Calculated properties

Q: What does r²SCAN give for In2 N3 Y1 (space group C2/c)?
A: The shortest center-to-vertex distance in the Y coordination polyhedron is 2.363 Å and the first-shell Y bond distance (max.) is 2.442 Å.

Q: What does r²SCAN give for Ge1 Mo1 Pd1 (space group P4/nmm)?
A: The E_f is -0.08 eV per atom.

Task: estimate the PBEsol result for BiSbO4 (space group Cmmm) (remark: without LO-TO splitting).
Answer: highest phonon wavenumber at q = 0 (without LO–TO splitting) 688 cm⁻¹
Experiment gives BiSbO4 (C2/c) a highest zone-centre phonon of 783 cm⁻¹ (powder, Raman).

Task: estimate the r²SCAN result for ordered Sn0.75Si0.25O2 (space group P2/m) (on the lattice of Sn3GeO8).
Answer: theoretical Eg (direct) 1.235 eV

Task: estimate the PBEsol result for Al5Co2MnPtAu (space group Pm).
Answer: ⟨dNN⟩ (Au site, 14-fold coordination) 2.828 Å

Task: estimate the r²SCAN result for Ca3 La1 Si8 (space group P-4m2) (on the lattice of Ca3LaGe8) (remark: doubtful).
Answer: electronic density of states near the Fermi level (within about 0.4 eV) 0.306 states/eV per atom

Q: What does PBEsol give for Br3 Cs3 H3 Lu1 (space group R3m) (at 1 GPa)?
A: The conduction-band effective mass is 1.53 m_0.

Q: What does PBEsol give for S6 Se2 Sn3 Zr1 (space group Cm) (remark: doubtful: the gap is so narrow that the bands may be inverted)?
A: The conduction-band effective mass is 0.39 m_0.

Task: estimate the SevenNet-l3i5 (machine-learned potential) result for As1 B7 N6 (space group I-4m2) (remark: doubtful: it relaxed to a cell whose proportions differ from the given one's by over 8%).
Answer: elastic stiffness c44 139.1 GPa

Q: What does PBE give for wurtzite BP (space group P63mc)?
A: The static relative permittivity is 9.2.
In the lab, BP (cubic, F-43m) shows a static permittivity of 11 (298 K).

Q: What does PBEsol give for AgPbF6 (space group P-1)?
A: The mean atomic volume is 16.4 Å^3/atom.

Task: estimate the r²SCAN result for Al1 Ga1 In2 O6 (space group Cm) (-1.5% biaxial strain in the (100) plane).
Answer: theoretical Eg (direct) 2.950 eV

Q: What does PET-OMat-S (machine-learned potential) give for C1 Hf1 (space group P63mc)?
A: The frequency of the lowest Γ-point optical mode (negative values denote imaginary frequencies) is 81.94 cm⁻¹.

Task: estimate the LDA result for In1 N5 Sc2 Y2 (space group R3m) (remark: doubtful: it includes the strain energy of another functional's geometry).
Answer: E_f -1.78 eV per atom

Task: estimate the PBEsol result for In2 Sb2 Yb1 (space group P-3m1) (remark: doubtful: the cell is unstable against strain in DFT).
Answer: elastic stiffness c11 47.73 GPa, elastic stiffness c12 28.46 GPa, elastic stiffness c13 30.69 GPa, elastic stiffness c33 47.92 GPa and elastic stiffness c44 -70.56 GPa

Q: What does PBE give for Ge1 O6 Si2 (space group C2) (+1% biaxial strain in the (100) plane)?
A: The a is 8.758 Å, the lattice parameter b is 5.050 Å, the lattice parameter c is 5.642 Å, the density is 2.992 g/cc, the shortest center-to-vertex distance in the O coordination polyhedron is 1.639 Å and the (100) out-of-plane strain is -0.507 %.